Simulation summary

In3GaO6 [R3], -1.6% biaxial strain in the (0001) plane; HSE06; calculated min. direct gap: 3.215 eV
ordered Mg$_{0.5}$Zn$_{0.5}$O [Pmc2$_1$, No. 26]; rigid-ion Morse (force field); V/N: 11.8 Å³ per atom
C15 Mo$_2$Zr, +1.6% [110] uniaxial strain; EAM (force field); V/N: 18.2 Å³ per atom [experimental value: unstrained Mo2Zr (Fd-3m): volume 18.20 Å³/atom (diffraction)]
HfCo$_2$Si$_2$ [I4/mmm, No. 139], +2.4% [001] uniaxial strain; PET-OMAD-S (machine-learned potential); strain energy E$_s$: 5.622 meV per atom; uniaxial tensile stress (negative in compression): 5.884 GPa